Computed values

Calculations on In2GaAsSb2 [P3m1] with r2SCAN+SOC yield a computed energy gap of 0.0 eV. With SCAN, we obtain for C40 tantalum disilicide [P6422, no. 181] a computed energy gap of 0.0 eV. Experiment gives TaSi2 (P6422) a band gap of 0 eV (a metal, no gap). With TASK, we obtain for cadmium(II) selenide [R3m, no. 160] (constrained to the CdS lattice) a computed energy gap of 2.3 eV. Measurements on unstrained CdSe (P63mc) find a band gap of 1.74 eV (300 K). With SCAN+rVV10, we obtain for the strontium silver phosphide SrAgP [P63/mmc, no. 194] a computed energy gap of 0.5 eV. Calculations on intermetallic La2NiZn [Amm2, no. 38] ((001) biaxial strain, ε = +3%) with HISS yield a computed energy gap of 0.0 eV. With HSE06, we obtain for tin(IV) oxide [Pbca, no. 61] ((001) biaxial strain, ε = +1.5%) a computed energy gap of 2.4 eV. As measured, unstrained SnO2 (rutile, P42/mnm) has a band gap of 3.6 eV (direct, low temperature). Calculations on stannous iodide [P3m1, no. 156] with r2SCAN+rVV10 yield a computed energy gap of 2.0 eV. When SnI2 (C2/m) is measured, the band gap is 2.4 eV. Calculations on zirconium sulfocarbide MAX phase ((10-10) biaxial strain, ε = +3%) with HSE03 yield a computed energy gap of 0.0 eV. Experimentally, unstrained Zr2CS (211 MAX phase, hexagonal, P63/mmc) has a band gap of 0 eV (metallic, no gap).